DFT results

When K$_3$Ta$_2$AsS$_{11}$ [#9] is calculated with PBE+D3, the computed bandgap energy is 1.79 eV. In experiments on it, the optical gap is 2.21 eV (powder, electronic absorption spectroscopy). When Ba$_6$Al$_4$(B$_6$O$_{13}$)(B$_6$O$_{14}$)(BO$_3$)$_2$ [#2] is calculated with revPBE+D3, the length of lattice vector a is 7.061 Å, the b lattice parameter is 13.944 Å, the c lattice constant is 14.823 Å, the angle between the b and c axes is 86.56 °, the lattice parameter β is 88.95 ° and the unit-cell parameter γ is 83.31 °. When sodium trihydrogen selenite (NaH$_3$Se$_2$O$_6$) [#14] (on the r2SCAN structure) is calculated with r2SCAN0, the computed direct gap E$_g$^dir is 6.98 eV. Experiment gives it an optical gap of 4.9 eV (single crystal, 298 K, approximate value, optical absorption edge). When defect chalcopyrite HgIn$_2$Te$_4$ is calculated with r2SCANh, the computed direct gap E$_g$^dir is 1.44 eV. Experiment gives HgIn2Te4 (I-4) a band gap of 0.86 eV. When chalcopyrite cadmium silicon arsenide is calculated with revPBE, the computed direct gap E$_g$^dir is 0.34 eV. Experimentally, CdSiAs2 (I-42d) has a band gap of 1.6 eV (chalcopyrite, 298 K). We ran PBE+D3 on Nb3Au [Pm-3n] and found that its Nb spin moment is 0.00 Bohr magnetons. When Cs3As [P63cm] is calculated with HSE06+D3, the mean atomic volume is 43.2 Å3/atom. In the lab, it shows a volume of 46.77 Å³/atom (293 K, diffraction). We ran r2SCAN0 on 2H-tin disulfide and found that its mean atomic volume is 24.2 Å3/atom. We ran rev-vdW-DF2 on cubic SrTiO3 [Pm-3m] and found that its stiffness matrix element C33 is 337 GPa, its stiffness matrix element C44 is 115 GPa and its stiffness matrix element C66 is 115 GPa. Experimentally, it has a C44 of 121.5 GPa (cubic, single crystal, 298 K, adiabatic). We ran HSE06 with spin-orbit coupling on CuN3 [I41/a] (on the r2SCAN structure) and found that its computed direct gap E$_g$^dir is 2.35 eV. Experiment gives CuN3 (I41/a) a band gap of 4.17 eV. When chalcostibite copper antimony disulfide is calculated with optB86b-vdW, the length of lattice vector a is 6.077 Å, the b lattice parameter is 3.801 Å and the c lattice constant is 14.363 Å. As measured, CuSbS2 (Pnma) has a = 6.018, b = 3.796, c = 14.495 Å (diffraction, on the paper's own axes). When rutile nickel fluoride [#136] is calculated with AM05, the stiffness matrix element C33 is 207 GPa, the stiffness matrix element C44 is 41.0 GPa and the stiffness matrix element C66 is 93.1 GPa. In experiments on it, the C33 is 220.8 GPa (300 K, ultrasonic pulse superposition), the C44 is 46.5 GPa (300 K, ultrasonic pulse superposition) and the C66 is 99.4 GPa (300 K, ultrasonic pulse superposition).